DFT results

| crystal | space group | case | theory | remark | result | lab value |
|---|---|---|---|---|---|---|
| Zr2TaTe6 | No. 164 | - | optB88-vdW | - | calculated band gap 0.00 eV | - |
| BaSrTe2 | P4/mmm | +2% uniaxial strain along [001] | HSE06 | - | calculated band gap 2.44 eV | - |
| Mg6Se4TeS | No. 8 | - | r2SCAN | - | atomic volume 26.8 Å³/atom | - |
| CoNiAgIr | Pmm2 | on the lattice of CoNiAgCu | r2SCAN+rVV10 | - | electronic DOS in a window of about ±0.2 eV centered on the Fermi energy 0.944 states/eV per atom; average Fermi velocity 3.248 10⁵ m/s; spin polarisation in the vicinity of the Fermi level -49.93 %; largest local spin magnetic moment μ_spin 2.062 Bohr magnetons | - |
| InBi3Se6 | No. 160 | - | vdW-DF3-opt2 | - | atomic volume 28.0 Å³/atom | - |
| SnSi3 | No. 63 | - | PET-OMAD-S (machine-learned potential) | - | GH 35.40 GPa; Young's modulus (Voigt–Reuss–Hill average) 91.05 GPa; polycrystalline Poisson's ratio ν (Hill average) 0.286; HV (empirical estimate) 5.346 GPa; polycrystalline longitudinal sound velocity 5.705 km s⁻¹; isotropic aggregate VS 3.124 km s⁻¹ | - |
| PtCuSb2 | P-3m1 | - | rSCAN | doubtful: it includes the strain energy of another functional's geometry | E_form -0.26 eV atom⁻¹ | - |
| NiPb2F6 | No. 147 | - | BEEF-vdW | without LO-TO splitting | ω_max(Γ) 379 1/cm | - |
| GaAl4AsSb4 | R3m | - | PET-MAD-S 1.6 (machine-learned potential) | - | E_form -0.28 eV atom⁻¹ | - |
| NbLaCa2O6 | No. 146 | +2% (0001) biaxial strain, out-of-plane dimension fixed | r2SCAN | - | frequency of the lowest Γ-point optical mode (negative values denote imaginary frequencies) 125.6 1/cm; mean high-frequency relative permittivity 4.117; long-wavelength refractive index n∞ averaged over polarisation directions 2.029; birefringence Δn (ne − no) -0.062 | - |
| AgSr2 | No. 58 | - | r2SCAN | - | E_form -0.15 eV atom⁻¹ | - |
| PbSn2Zn3Co6 | No. 71 | - | TM | - | calculated band gap 0.00 eV | - |
| KBiTeSe | R3m | - | r2SCAN | - | εs 36.8 | - |
| SnCa8GeP2 | No. 139 | P = 1 GPa | HSE06 | - | calculated band gap 0.00 eV | - |
| Ga2In2As3Sb | No. 156 | under uniaxial strain of +1.6% in the [1-100] direction | r2SCAN+D3(BJ)+SOC | - | atomic volume 27.0 Å³/atom | - |
| Nb3Rh | Fm-3m | - | HSE06 | without LO-TO splitting | ω_max(Γ) 236 1/cm | - |
| AlGa3N3As | No. 156 | shear strain of +3.6% between the [1-100] and [11-20] directions | mTASK | - | electronic DOS in a window of about ±0.2 eV centered on the Fermi energy 0.066 states/eV per atom | - |
| K4IClBr2 | No. 82 | (001) in-plane biaxial strain of +2.25% | LDA | - | calculated minimum direct energy gap 3.678 eV | - |
| Ag3Au2 | No. 166 | - | PET-MAD-S 1.6 (machine-learned potential) | - | frequency of the lowest Γ-point optical mode (negative values denote imaginary frequencies) 32.21 1/cm | - |
| Ga2AlAsBi2 | No. 156 | fixed Ga2AlAsSb2 cell | PBEsol | - | electronic DOS in a window of about ±0.2 eV centered on the Fermi energy 0.088 states/eV per atom | - |
| Si5C3Ge2 | No. 119 | - | PET-OMAD-S (machine-learned potential) | - | atomic volume 13.9 Å³/atom | - |
| Sn2Sc6N | No. 225 | - | mBEEF | - | atomic volume 20.2 Å³/atom | - |
| NiS | No. 225 | - | PET-MAD-S 1.6 (machine-learned potential) | - | atomic volume 12.9 Å³/atom | NiS (R3m): volume 14.02 Å³/atom (diffraction) |
| IrLiRb2Cl6 | No. 87 | - | PBEsol | - | E_form -1.41 eV atom⁻¹ | - |